PBE+D3(BJ) run on WS2 in P63/mmc, +1.2% biaxial strain in the (0001) plane finished: minimum optical phonon frequency ω_min at the Γ point (imaginary modes negative) = 29.49 cm-1, average high-frequency dielectric constant = 11.74, static refractive index n(0) averaged over directions = 3.427 [lab value: unstrained WS2 (3R, R3m): electronic permittivity 6.8 (along c, from reflectance at 0.83 um, at liquid-nitrogen temperature); unstrained WS2 (layered, uniaxial, P63/mmc): refractive index 2.44 (at 1550 nm, along c, spectroscopic ellipsometry)]
PBE+D3(BJ) run on WMo3Te8 in Pm finished: cell parameter a = 6.314 Å, b lattice parameter = 3.476 Å, unit-cell parameter c = 13.35 Å, crystallographic density Dx = 8.479 g/cm^3, mean nearest-neighbor separation = 2.733 Å, lattice angle β of the conventional cell = 94.00 deg
r2SCAN run on B1 NaBr finished: cell parameter a = 5.932 Å, crystallographic density Dx = 3.274 g/cm^3, mean nearest-neighbor separation = 2.966 Å, shortest Br–neighbor distance in the first coordination shell = 2.966 Å, longest Br–X distance (X = first-shell neighbor) = 2.966 Å [lab value: a = 5.973 Å (cubic, 298 K, asymmetric X-ray film method), density 3.2 g/cm³ (single crystal, 293 K)]
PBE run on Ca₅NiCu₄ in #11 finished: E_f = -0.2 eV atom⁻¹
PBEsol run on Ga₃AlP₄ in #156, uniaxial strain ε = -2% along [0001] finished: average lateral strain = 0.380 %
r2SCAN run on Mg₃Zn₅S₇Se in #156 finished: theoretical lowest direct band-gap energy E_dir = 2.348 eV
LDA run on MnTe in #194, +2.4% biaxial strain parallel to (0001), zero out-of-plane strain finished: DOS within ~0.2 eV of EF = 1.200 states/eV per atom, mean magnitude of the group velocity on the Fermi surface = 2.363 10⁵ m/s, spin polarization near EF = -31.94 %, maximum local spin moment = 1.954 μ_B, elastic strain energy = 10.73 meV per atom, average of the two in-plane principal stresses (tension taken as positive) = 3.991 GPa [lab value: unstrained MnTe (NiAs type, P63/mmc): ordered moment 5 μB (for Mn)]
PBE0@PBE run on AlBP₂ in #6, uniaxial strain ε = -0.5% along [001] finished: theoretical lowest direct band-gap energy E_dir = 2.064 eV
PBEsol run on Te₂Ta₂O₉ in #43 finished: crystallographic density Dx = 7.027 g/cm^3, mean nearest-neighbor separation = 1.893 Å, cell parameter a = 7.031 Å, b lattice parameter = 28.90 Å, unit-cell parameter c = 7.080 Å, Ta-site bond length averaged over the 5 nearest neighbours = 1.947 Å
PBEsol run on BaSnZr₂O₆ in #25 (remark: without LO-TO splitting) finished: highest phonon wavenumber at q = 0 (without LO–TO splitting) = 697 cm-1
PBE run on WMoN₂ in #156, biaxially strained by +3% in the (101̄0) plane finished: unit-cell parameter c = 6.542 Å, crystallographic density Dx = 10.51 g/cm^3, mean nearest-neighbor separation = 2.050 Å, shortest W–neighbor distance in the first coordination shell = 2.036 Å, longest W–X distance (X = first-shell neighbor) = 2.097 Å, relative change in the (101̄0) interplanar spacing = -3.273 %
PET-OMat-S+D3(BJ) (machine-learned potential) run on TaMo₃S₅Se₃ in #156, biaxially strained by +2% in the (0001) plane finished: atomic volume = 19 Å3/atom
PBE run on C14 Laves phase TiFe2 in P63/mmc (remark: doubtful) finished: DOS within ~0.4 eV of EF = 1.138 states/eV per atom, spin polarization near EF = -8.33 %, maximum local spin moment = 1.664 μ_B [lab value: ordered moment 1.4 μB (for Fe, the largest, on the 6h site, at 4 K)]
PBEsol run on Li₃FeN₂ in #72, +2.4% strain along [010], no Poisson relaxation finished: DOS within ~0.4 eV of EF = 0.364 states/eV per atom, spin polarization near EF = -34.61 %, maximum local spin moment = 0.708 μ_B, elastic strain energy = 3.096 meV per atom, uniaxial normal stress (compression negative) = 5.540 GPa
PBE run on HfGeSi2N4O2 in P1 finished: theoretical lowest direct band-gap energy E_dir = 3.731 eV
PBE run on Nb₂CN in #129 finished: atomic volume = 11 Å3/atom
SevenNet-0 (machine-learned potential) run on MgSiO3 in Cm, +1.5% biaxial strain in the (100) plane (remark: doubtful: it relaxed to a cell whose proportions differ from the given one's by over 8%) finished: atomic volume = 11 Å3/atom [lab value: unstrained MgSiO3 (Pbca): volume 10.41 Å³/atom (diffraction)]
HSE06@PBE run on MgZrF₆ in #225, 5 GPa finished: theoretical E_gap = 9.7 eV
PBEsol run on W₃MoO₁₂ in #107, 12 GPa finished: theoretical lowest direct band-gap energy E_dir = 0.379 eV
r2SCAN run on CaFeCoO₄ in #59 finished: net spin moment = 0.0 Bohr magnetons per atom
MACE-MPA-0 (machine-learned potential) run on TiCoCu₂ in #47 finished: atomic volume = 13 Å3/atom
r2SCAN run on FeB-type TiSi in Pnma, +2.4% biaxial strain in the (001) plane finished: elastic strain energy = 15.99 meV per atom, average of the two in-plane principal stresses (tension taken as positive) = 7.159 GPa
rev-vdW-DF2 run on SnGe₃Se₃Te in #6, uniaxial strain ε = +1.5% along [010] finished: electron effective mass = 0.24 m₀
optB86b-vdW run on InGaS2 in P-6m2 finished: minimum optical phonon frequency ω_min at the Γ point (imaginary modes negative) = 26.24 cm-1